Compound	Symmetry	System	Functional	Atomic volume [A^3/atom]	experiment
CsBaP₇	P2₁/m	-	r2SCAN+rVV10	30.7	-
potassium thioantimonate (K₃SbS₄)	I4̄3m	-	HSEsol	28.4	K3SbS4 (Cmc21): volume = 29.12 Å³/atom (diffraction)
HfMoP	P6̄2m	nonmagnetic calculation	r2SCAN	15.6	-
Gd₆PdZn₃	Immm	-	r2SCAN	25.8	-
BaZnPb	P63/mmc	-	PBE	33.9	volume = 32.34 Å³/atom (diffraction)
KCu₂TaS₄	Ama2	-	PBE	24.7	-
Mg₂S₅	Pc	-	r2SCAN	19.5	-
vanadium(II) fluoride (VF₂)	P4₂/mnm	-	r2SCAN	12.4	volume = 12.44 Å³/atom (diffraction)
PdTiF₆	P312	-	r2SCAN	13.0	-
LiMn₃O₆	Pnnm	-	r2SCAN+U	9.8	-
Cs2BaEuI6	R3	-	PBE	65.1	-
Sc₂TiCrC₄	Immm	nonmagnetic calculation	r2SCAN	10.7	-